Calculated properties

1. nickel manganese chloride (Ni2MnCl6) (C2/m): r2SCAN+U+rVV10 mass density 3.40 g/cm^3, decomposition energy ΔEd (compound minus competing phases) 8 meV/atom
2. RbCu2VS4 (Ama2): DFT-r2SCAN atomic volume 22.9 Å³/atom [measured: volume = 22.71 Å³/atom (293 K, diffraction)]